First-principles data

trigonal Hg₂Zn₄S₅Se (space group P3m1) | PBEsol | volume 22 Å³/atom
C23H12F3NO6Te4 (space group P-1) | rVV10 | volume 13 Å³/atom
BaGe2 (space group P6/mmm) | r2SCAN | volume 28 Å³/atom; vs experimental value: BaGe2 (I41/amd): volume = 27.93 Å³/atom (diffraction)
orthorhombic CoMg₂Ca (space group Cmcm) | SevenNet-l3i5 (machine-learned potential) | volume 22 Å³/atom
orthorhombic Ba₃SSe₂ (space group Immm) | PBEsol | volume 34 Å³/atom
ZnIn2CdF6 (space group P4/mmm), at 3 GPa | mBEEF | volume 16 Å³/atom
monoclinic AlGaInSb₃ (space group Cm) | HSE06 | volume 31 Å³/atom
hexagonal InB₂N₃ (space group P6₃/m), pressurized to 1 GPa | rVV10 | volume 11 Å³/atom
rhombohedral Cu₄BaAs₂ (space group R3̄m), -1.6% (0001) biaxial strain | PET-OMat-S (machine-learned potential) | volume 18 Å³/atom; vs experimental value: unstrained Cu4BaAs2 (R-3m): volume = 18.09 Å³/atom (diffraction)
monoclinic HfHgCu₂S₃Se (space group Cm) | r2SCAN | volume 22 Å³/atom
rhombohedral NiFe₃Si₄ (space group R3), pressurized to 5 GPa | SevenNet-l3i5 (machine-learned potential) | volume 11 Å³/atom
SiS2-type BeBr₂ | PET-OMAD-S+D3(BJ) (machine-learned potential) | volume 24 Å³/atom; vs experimental value: volume = 26.77 Å³/atom (diffraction)
tetragonal SnNiCa (space group P4/nmm) | PBEsol | volume 22 Å³/atom
trigonal MoTiVS₆ (space group P3m1) | r²SCAN+rVV10 | volume 18 Å³/atom
cubic VCuO₃ (space group Im3̄), -3% (001) biaxial strain | SevenNet-l3i5 (machine-learned potential) | volume 10 Å³/atom
tetragonal CSe₂ (space group P4₂/mnm) | vdW-DF | volume 36 Å³/atom